Simulation summary

HISS gives Sn₃Si₇ in I4̄m2 (remark: doubtful) a theoretical band gap of 0.27 eV.
HSE06 gives Hf5Cd in P4/mmm (+2% uniaxial strain along [100], other dimensions held) a theoretical band gap of 0.00 eV.
LDA gives ScAlN₂ in C2/m (biaxially strained by +3% in the (100) plane) a theoretical band gap of 0.67 eV.
HSE06 gives B19 IrW (biaxially strained by -2.25% in the (010) plane) a theoretical band gap of 0.00 eV.
r2SCAN+D3(BJ) gives TaZrSe₄ in C2/m a theoretical band gap of 0.00 eV.
r²SCAN gives AlGa₃N₂As₂ in R3m (fixed Ga₃AlN₂P₂ cell) a theoretical band gap of 0.00 eV.
LDA gives AlCuRu in Fmmm a theoretical band gap of 0.00 eV.
DD-r2SCANH gives Ca₃AsBr₃ in Pm3̄m a theoretical band gap of 3.30 eV.
PBEsol predicts that TiLi₂RbCsSe₄ in P2 has a theoretical band gap of 1.84 eV.
r2SCAN0 gives Sc5GaN6 in P2/m a theoretical band gap of 2.32 eV.
HSE06 gives trigonal BaSi₂ in P3̄m1 (biaxially strained by +0.75% in the (0001) plane) a theoretical band gap of 0.00 eV. When unstrained BaSi2 (Pnma) is measured, the band gap is 1.24 eV (diffuse reflectance).
r2SCAN+D3(BJ) gives Cu₂Zr₃Ti in P4mm a theoretical band gap of 0.00 eV.
rSCAN gives NbTa₄TiC₆ in P3m1 a theoretical band gap of 0.00 eV.
WC gives InLaN in P4/nmm a theoretical band gap of 0.00 eV.
HSE06 predicts that Li₂SiSe₃ in Imm2 has a theoretical band gap of 1.83 eV.
HSE06 gives InSc₂N₃ in I4/mmm (biaxially strained by +2.25% in the (001) plane) a theoretical band gap of 1.67 eV.